Simulation summary

| Formula | Space group | Case | Functional | Cell volume per atom [Å3/atom] | measured |
|---|---|---|---|---|---|
| NaGaO2 | P63/mmc | - | PBEsol | 12 | NaGaO2 (Pna21): volume = 13.12 Å³/atom (diffraction) |
| Br2 H6 S1 Se1 | R3m | (0001) biaxial strain, ε = +1% | HSE06+D3 | 16 | - |